Computed values

Task: estimate the MACE-MPA-0 (machine-learned potential) result for ZnSc2O4 in Fd-3m.
Answer: arithmetic mean of the Voigt and Reuss shear moduli 70.02 GPa, Young's modulus E in the Hill approximation 183.0 GPa, elastic modulus C11 224.4 GPa, elastic modulus C12 124.6 GPa, elastic modulus C44 87.83 GPa and Poisson's ratio (Hill) 0.307

Task: estimate the PET-MAD-S 1.6 (machine-learned potential) result for rhombohedral Hf2Ti2CN3 in #166.
Answer: elastic modulus C44 188.4 GPa, Poisson's ratio (Hill) 0.220, longitudinal sound speed in the polycrystalline material 6.879 km s⁻¹, S-wave velocity of the polycrystalline material 4.120 km s⁻¹ and Debye temperature derived from elastic moduli 613.6 K

Task: estimate the rSCAN result for orthorhombic NaNS2 in #44.
Answer: average electron effective mass 1.63 m_0

In the lab, InSb (F-43m) shows a volume of 33.85 Å³/atom (diffraction).
Q: What does PET-OMAD-S (machine-learned potential) give for wurtzite indium antimonide?
A: The mean atomic volume is 35 A^3/atom.

Q: What does DFT-LDA give for rhombohedral Si5Ge3Sn2 in #160 (-2.4% uniaxial strain along [0001])?
A: The mean density of states in a window of roughly ±0.2 eV centred on E_F is 0.040 states/eV per atom, the energy relative to the unstrained structure is 6.267 meV per atom and the longitudinal stress in uniaxial tension (+) or compression (−) is -3.645 GPa.

Q: What does SevenNet-l3i5 (machine-learned potential) give for Pb2TiMnO6 in Fm-3m (remark: not the ground state)?
A: The arithmetic mean of the Voigt and Reuss shear moduli is 73.58 GPa, the Young's modulus E in the Hill approximation is 189.5 GPa, the elastic modulus C11 is 234.1 GPa, the elastic modulus C12 is 106.4 GPa, the elastic modulus C44 is 80.90 GPa and the Poisson's ratio (Hill) is 0.288.

Q: What does MACE-MPA-0 (machine-learned potential) give for rhombohedral Mg6Sb3As in #166?
A: The lowest Γ-point phonon frequency excluding acoustic modes (imaginary reported as negative) is -48.89 cm-1.

Task: estimate the GGA-PBE result for ZrTaC2 in P4/mmm (+6.75% shear strain between [001] and [110]) (remark: without LO-TO splitting).
Answer: maximum zone-center phonon frequency (no LO-TO splitting) 633 cm-1